Computed values

Within r²SCAN+SOC, Au3GaBi2 (I4/mmm) (on the lattice of Au3SnBi2) (remark: doubtful) is found to have an electronic DOS in a window of about ±0.2 eV centered on the Fermi energy of 0.456 states/eV per atom.
Ca3N2 (C2/m) was studied in optPBE-vdW, where its calculated energy band gap equals 1.58 eV. In the lab, Ca3N2 (α, anti-bixbyite, Ia-3) shows a band gap of 1.55 eV.
rhombohedral Sr2AgP (R-3m) was studied in LDA, where its formation energy equals -0.64 eV per atom.
orthorhombic BaFBr (Pnma) was studied in HSE06, where its calculated minimum direct band gap equals 5.996 eV. In experiments on BaFBr (P4/nmm), the band gap is 8.3 eV (excitation spectrum threshold).
Within r2SCAN, VPd7 (I4/mmm) (-1% uniaxial strain along [110]) (remark: without LO-TO splitting) is found to have a maximum zone-center phonon frequency (no LO-TO splitting) of 227 cm⁻¹.
rhombohedral BaCu2Al (R-3m) was studied in MS0, where its formation energy equals -0.23 eV per atom.
tetragonal ordered ZnSe0.5Te0.5 (P-4m2) (+1.5% uniaxial strain along [001]) was studied in HSE03, where its calculated energy band gap equals 1.72 eV. In the lab, unstrained ZnSe0.5Te0.5 (alloy, F-43m) shows a band gap of 2.3 eV.
orthorhombic Ta2NbTiN4 (Pmm2) was studied in PBEsol, where its minimum optical phonon frequency ω_min at the Γ point (imaginary modes negative) equals 177.0 cm⁻¹, its e-ph coupling constant equals 0.274 and its average distance an electron travels between collisions at 300 K equals 6.394 nm.
tetragonal MgGa2Te4 (I-4) was studied in PBEsol, where its static relative permittivity equals 12.0.
rhombohedral CoNi2Cu3Sn6 (R-3) was studied in r²SCAN+rVV10, where its volume equals 17.4 Å³ per atom.
Within TASK, monoclinic KTlIn2Cl4 (P2/m) is found to have a calculated energy band gap of 3.69 eV.
Within r²SCAN+rVV10, tetragonal WIr (P4/mmm) is found to have an electronic DOS in a window of about ±0.2 eV centered on the Fermi energy of 0.393 states/eV per atom, an average Fermi velocity of 8.496 10⁵ m/s, a polarization-averaged intraband plasma energy of 7.431 eV, an intraband plasma frequency ω_p (E ∥ ab) of 7.709 eV, a c-axis Drude plasma frequency of 6.839 eV and a ρ × λ (directional average) of 8.224 10⁻¹⁶ Ω m².